DFT results

- Be3ZnSe4 (P-43m, no. 215), at 5 GPa: vdW-DF3-opt1 volume 17.3 Å³/atom
- rhombohedral CsGeCl3 (R3m): DFT-PBEsol calculated band gap 1.19 eV
- SnPbInI7 (Cm, no. 8): DFT-HSE06 calculated smallest direct gap 2.152 eV
- Li2Mg (Cmcm, no. 63): DFT-r2SCAN formation energy -0.03 eV/atom
- wurtzite CdTe, +1.5% shear strain between [11-20] and [1-100]: DFT (LDA) (remark: without LO-TO splitting) highest zone-center phonon frequency 159 cm-1; vs measured: unstrained CdTe (F-43m): highest zone-centre phonon 141 cm⁻¹ (Raman scattering)
- MgMnCo2 (P4/mmm, no. 123), -2.25% biaxial strain in the (001) plane, other dimensions held: TM net magnetic moment 0.84 μB/atom
- MoPt8 (I4/mmm, no. 139): DFT-r2SCAN (remark: without LO-TO splitting) highest zone-center phonon frequency 181 cm-1
- In4Ga2As3PSb2 (P1, no. 1): DFT-PBEsol shear modulus (Hill average) 28.33 GPa, Young's modulus (Hill average) 72.59 GPa, highest zone-centre vibration of the computed cell 330.2 cm⁻¹, energy of mixing from In2GaAs2Sb and In2GaP2Sb in the Cm structure -1.170 meV/atom, Poisson's ratio (Hill average) 0.281, Vickers hardness (empirical estimate) 4.277 GPa
- SnSi6C7 (R3m, no. 160): DFT-PBEsol (remark: without LO-TO splitting) highest zone-center phonon frequency 938 cm-1
- HfPt3S8 (P-3m1, no. 164): HSE06+D3(BJ) volume 18.1 Å³/atom
- YPb2 (Cmcm, no. 63), -0.75% biaxial strain in the (100) plane: DFT-r2SCAN (remark: without LO-TO splitting) highest zone-center phonon frequency 152 cm-1
- Al2CO (R-3m, no. 166): WC hole mass (harmonic mean over directions) 0.614 m_e